AM05 run on zinc-blende GaP in F-43m, -1.6% biaxial strain in the (001) plane finished: mean atomic volume = 20 Å³ per atom [experiment: unstrained GaP (F-43m): volume 20.24 Å³/atom (diffraction)]
r²SCAN run on hexagonal MoP, uniaxially strained by -0.8% along [0001] finished: mean atomic volume = 14 Å³ per atom [experiment: unstrained MoP (P-6m2): volume 14.35 Å³/atom (diffraction)]
PBEsol run on MgZnSSe in #156, -1.5% (0001) biaxial strain finished: calculated lowest direct band-gap energy E_dir = 1.637 eV
PBEsol run on 1T-LiTiS2 in P-3m1, +1.6% biaxial strain in the (11-20) plane finished: lattice strain Δd/d_0 of the (11-20) planes = -0.652 %
PBEsol run on LuCu2Si2 in #139 finished: calculated band gap E_g = 0.0 eV [experiment: band gap 0 eV (a metal, no gap)]
LAK run on α-Ge, under biaxial strain of +1.5% in the (001) plane, other dimensions fixed (remark: doubtful) finished: mean density of states in a window of roughly ±0.2 eV centred on E_F = 0.004 states/eV per atom
RPBE run on B2 ZrRu finished: mean density of states in a window of roughly ±0.2 eV centred on E_F = 0.318 states/eV per atom, Fermi-surface average of v_F = 6.395 10⁵ m/s, direction-averaged Drude plasma frequency = 4.532 eV, direction-averaged ρλ = 18.12 10⁻¹⁶ Ω m²
PBE+D3(BJ) run on GaBNAs in P-6m2, +1% biaxial strain in the (0001) plane (remark: doubtful) finished: lattice strain Δd/d_0 of the (0001) planes = -0.045 %
r²SCAN run on epsilon-TaN in #189, under 9 GPa pressure finished: phonon resistivity ρ_ph perpendicular to c at T = 300 K = 10.20 μΩ-cm, phonon-limited resistivity along the c axis at 300 K = 10.60 μΩ-cm, electron-phonon interaction constant lambda = 0.110, mean free path of electrons at 300 K = 36.84 nm [experiment: TaN (ε, P-62m) at ambient pressure: resistivity 128 μΩ cm]
PET-OMat-S (machine-learned potential) run on Ag2CuAl in #156 finished: E_f = 0.0 eV atom⁻¹
PET-MAD-S 1.6 (machine-learned potential) run on 2H-AgGaO2 in P63/mmc finished: mean atomic volume = 12 Å³ per atom [experiment: AgGaO2 (Pna21): volume 13.59 Å³/atom (293 K, diffraction)]
MEAM (force field) run on PtCu3 in Pm-3m, +1.5% biaxial strain in the (111) plane finished: wavenumber of the lowest-lying optical phonon at the Brillouin zone centre (negative if imaginary) = 97.88 1/cm